- Ba2GaSe3 (space group Cmce, no. 64): r2SCAN calculated least direct gap 2.34 eV
- BaCaPb2Sn2 (space group R-3m, no. 166): r2SCAN bulk modulus 36 GPa
- Fe6O12W (space group R-3, no. 148): HSE06 calculated band gap 3.22 eV
- CaCuGeLiSe4 (001) surface (space group I-4, no. 82): r2SCAN surface energy 0.36 J/m²
- BiS4Te (space group P-1, no. 2): r2SCAN+rVV10 calculated least direct gap 0.23 eV
- Ti5Mn4Ga (space group P4/mmm): PBEsol volume 13.2 Å³ per atom
- Ag3O4V (space group P2_12_12_1, no. 19): r2SCAN volume 14.7 Å³ per atom [experiment: Ag3O4V (C2/c): volume 14.55 Å³/atom (153 K, diffraction)]
- BiO6SnTl (space group P312, no. 149): HSE06 calculated band gap 0.89 eV
- Mn2N5Ti3 (space group R-3m, no. 166): r2SCAN+U calculated band gap 0.00 eV
- CoPd5Si3 (space group Amm2, no. 38): PBEsol net moment 0.00 μB per atom
- Co3GaGe3 (space group P-1): r2SCAN density 8.10 g/cm³, energy above competing phases 78 meV/atom, cohesive energy 4.13 eV/atom, states at Fermi level 0.10 per eV per atom
- CdInIr (space group C2/c, no. 15): r2SCAN+rVV10 energy of formation -0.02 eV per atom